Calculated properties

Compound & Symmetry & System & Theory & Remark & Result & measured \\
\hline
Ir4Pt5 (100) & I4/mmm & 16.5 Å thick film & HSE03 & - & electron work function 5.18 eV & - \\
silver gallium oxide (010) & Pna2_1 & 14.2 Å thick film & r2SCAN+rVV10+SOC & doubtful: it includes the strain energy of another functional's geometry & surface formation energy 1.37 J/m² & - \\
tetragonal magnesium fluoride & - & - & r2SCAN+D4 & - & V/N 10.8 A^3/atom & volume = 10.87 Å³/atom (diffraction) \\
FeCu4Se3S & Cm & - & DFT (PBEsol) & - & enthalpy of formation -0.19 eV per atom & - \\